Simulation summary

Formula  Space group  Case  lab value  Theory  Remark  Result
gamma′-AlCu3  -  -  AlCu3 (phase not stated): formation enthalpy -16.8 kcal/mol, or -0.182 eV/atom (298 K)  PBEsol  doubtful: it includes the strain energy of another functional's geometry  energy of formation -0.2 eV/atom
monoclinic ZnCd3S2Se2  Cm  -  -  PBE  -  calculated band gap 0.7 eV
R8 Si  R-3  neutral Si vacancy (site 1 of 2), 32-atom cell, from the pure elements  -  Tersoff (force field)  -  defect formation energy 3.8 eV
orthorhombic Zr2InTlO6  Amm2  -  -  PBEsol  -  lattice constant a 7.213 Å; lattice constant b 6.102 Å; lattice constant c 9.048 Å; density 4.985 g/cm³; mean distance to the nearest neighbour 2.041 Å; mean distance from Zr to its 4 nearest neighbours 1.973 Å
orthorhombic Zr3HfCN3  Amm2  point defect Ti_Hf, substituted fraction x = 1/4  -  r²SCAN  -  density of states within about 0.4 eV of the Fermi level 0.275 states/eV per atom
CdI2-type HfSe2  -  sheet, thickness of 4 layers  bulk HfSe2 (1T, P-3m1): smallest direct gap 2.02 eV (reflectivity)  HSE06@PBE  -  calculated smallest direct gap 2.328 eV
PtZrS2Se2  -  point defect Cl_Se (next to 1 Pt and 2 Zr) in a sheet, dopant: Cl, 8.33%  -  HSE06  doubtful  ionization energy 6.3 eV
trigonal PbSiC2  P3m1  point defect Ga_Si (site 2 of 3), substituted fraction x = 1/9  -  PBE  doubtful: it includes the strain energy of another functional's geometry  substitution energy 0.8 eV
(010) orthorhombic Ti2CN surface  Pmmn  slab thickness = 8.5 Å  -  PBEsol  -  surface energy 1.6 J/m2
rhombohedral NbSiC2  R3m  point defect P_C (next to 3 Nb and 1 Si), substituted fraction x = 1/14  -  LDA  -  density of states within about 0.4 eV of the Fermi level 0.418 states/eV per atom
(001) bcc Fe surface  Im-3m  slab thickness = 8.4 Å  Fe (Im-3m): mean surface energy 2 J/m² (rounded value)  PBEsol  -  surface energy 3.1 J/m2
(10-10) hexagonal AuScGe surface  P63mc  slab thickness = 14.9 Å  -  r²SCAN  -  work function 4.9 eV
(100) tetragonal CdSrSbF surface  P4/nmm  slab thickness = 6.6 Å  -  PBE+D3(BJ)  -  electron affinity 3.0 eV
VP  -  (10-10) film, approx. thickness 8 Å, As instead of the outermost P  -  PBE  -  calculated band gap 0.0 eV
ZrCu2Cd  Fm-3m  (110) surface, 4.5 Å film  -  PW91  doubtful: it includes the strain energy of another functional's geometry  surface energy 1.4 J/m2
Co3Ta  -  (0001) film, approx. thickness 10 Å, Ag instead of the outermost Co  -  PBEsol  -  mean distance to the nearest neighbour 2.449 Å; height between the outermost atoms 9.896 Å; distance from a replaced site to the nearest atom of the rest of the film 2.802 Å
trigonal CrTiSe2  P-3m1  -  -  PBEsol  -  volume 17 Å³/atom
(100) monoclinic AlBP2 surface  C2/m  slab thickness = 11.7 Å  -  PBEsol  -  work function 5.3 eV
trigonal AgCoAs2  P-3m1  -  -  PBE  -  density of states within about 0.2 eV of the Fermi level 0.683 states/eV per atom; mean Fermi velocity 3.942 10⁵ m/s
orthorhombic NbZr4C3N2  Imm2  -  -  PET-MAD-S 1.6 (machine-learned potential)  -  bulk modulus 236 GPa
orthorhombic AlInAsSb  Pmm2  point defect Sb_Al⁰, 32 atoms/cell  -  PBE  -  mean outward shift of the defect site's first shell of neighbours 0.236 Å; largest shift of a host atom 0.399 Å
monoclinic Ga2BP3  Pm  -  -  PBE  -  hole mass (harmonic mean over directions) 0.238 m_e
cubic Na3AsS4  I-43m  -  -  PBEsol  -  energy of formation -0.8 eV/atom
(110) rutile TiO2 surface  -  slab thickness = 6.5 Å  TiO2 (rutile, P42/mnm): electron affinity 4 eV  PBEsol+U  -  electron affinity 4.7 eV